Hf2ZrNi4As4 [I-42m, no. 121]
functional: PBEsol
calculated bandgap: 0.57 eV

IrSn [Pm-3m, no. 221]
functional: HSE06
E_f: 0.00 eV per atom

VS2H [R3m], +3% uniaxial strain along [1-100]
functional: HSE06+D3
lattice parameter along the a axis: 3.153 Å
unit-cell edge length c: 18.87 Å
density: 3.630 g/cm³
mean NN distance: 2.071 Å
shortest bond length from V to its first coordination sphere: 1.785 Å
largest V–ligand distance in the first coordination shell: 1.839 Å

HfMnC [P-62m], -2.4% biaxial strain in the (0001) plane
functional: revTPSS
density of electronic states g(E) within roughly 0.2 eV on either side of the Fermi level: 0.610 states/eV per atom

NbW2Pt2Al4 [C222], at 2 GPa
functional: PET-OMAD-S (machine-learned potential)
average volume per atom: 15.2 A^3/atom

Sr2CdO2I2 [C2/m, no. 12]
functional: r2SCAN+rVV10
average volume per atom: 25.4 A^3/atom

Mg2SnGeO4 [Cm, no. 8]
functional: PBEsol+D3(BJ)
remark: doubtful: it includes the strain energy of another functional's geometry
E_f: -1.82 eV per atom

PuGa3 [Pm-3m]
functional: LDA
E_f: -0.48 eV per atom

Cu2HfTe3 [C2/m, no. 12]
functional: r2SCAN
average volume per atom: 25.0 A^3/atom
measured: volume = 24.42 Å³/atom (diffraction)

Ni [Im-3m, no. 229]
functional: LDA
net spin moment: 0.43 μB/atom
measured: Ni (bcc, Im-3m): saturation moment per atom = 0.52 μB (film, grown on GaAs(100), thickness up to 3.5 nm)

C10H8N2S2 [P21/c, no. 14], external pressure of 1.5 GPa
functional: HSE06+D3
average electron effective mass: 1.29 m_e

Kr [Im-3m, no. 229]
functional: LDA
average volume per atom: 38.6 A^3/atom